ZrTaPt (P4/nmm) was studied in PET-OMat-S (machine-learned potential), where its cell volume per atom equals 19.2 A^3/atom. Within rVV10, tetragonal ZnFeSe₂ (P-4m2, No. 115) (remark: not the ground state) is found to have a cell volume per atom of 22.5 A^3/atom. Within HISS, orthorhombic Nb₂PdPt₅ (C222, No. 21) is found to have a cell volume per atom of 15.3 A^3/atom. monoclinic ordered Zr₀.₅Ti₀.₅O₂ (C2, No. 5) (-3% (001) biaxial strain) was studied in MS-PBEl, where its cell volume per atom equals 12.9 A^3/atom. orthorhombic La₂Pt₃Si (Pmm2, No. 25) was studied in N12, where its cell volume per atom equals 21.4 A^3/atom. orthorhombic Y₂AlN₃ (Immm, No. 71) was studied in PBE0+SOC, where its cell volume per atom equals 12.6 A^3/atom. Within DFT-r2SCAN, BaSr2CaS4 (Cmmm) is found to have a cell volume per atom of 27.7 A^3/atom. Mg2Cd4TeSSe4 (C2/m) (-1.5% biaxial strain in the (001) plane) was studied in DFT-PBEsol, where its cell volume per atom equals 21.7 A^3/atom. L12 Au₃Ni was studied in DFT-HSE06, where its cell volume per atom equals 15.8 A^3/atom. cubic Li₃Tl (Fm-3m, No. 225) (under 4.5 GPa pressure) was studied in SOGGA, where its cell volume per atom equals 15.5 A^3/atom. As measured, Li3Tl (Fm-3m) at ambient pressure has a volume of 18.55 Å³/atom (diffraction). Within PET-OMat-S (machine-learned potential), orthorhombic YAgS₂ (P2₁2₁2₁, No. 19) is found to have a cell volume per atom of 22.3 A^3/atom. Within PET-MAD-S 1.6 (machine-learned potential), tetragonal La₃ZnGa₂ (P4/mmm, No. 123) is found to have a cell volume per atom of 26.7 A^3/atom.